Calculated properties

Crystal, Symmetry, Case, Functional, Magnetic moment per atom [μB per atom], observed
CaTi2Cr2O9, Pmmn, -, PBE+U, 0.29, -
RbMnF4, "P21/c, #14", -, DFT (r2SCAN), 0.67, -
Cu3Au-type PtNi3, -, at the lattice parameters of PtCu3, DFT (r2SCAN), 0.73, "unstrained PtNi3 (Cu3Au type, Pm-3m): saturation moment per atom = 0.415 μB (0 K, ordered state)"
MnPtGe, "P42/mmc, #131", -, rev-vdW-DF2, 1.34, "MnPtGe (P-62c): saturation moment per atom = 1.1 μB (powder, 1.8 K, SQUID magnetometry)"
HfZr2VSe8, "Amm2, #38", -, DFT (PBEsol), 0.08, -
VSnS2Se2, P3m1, "+2% biaxial strain in the (0001) plane, other dimensions held", DFT (LDA), 0.17, -
NiSn2O5, "Cmcm, #63", -, PBE+U, 0.00, -
LaGdCr2O6, "P4/mmm, #123", -, PBE+U, 0.00, -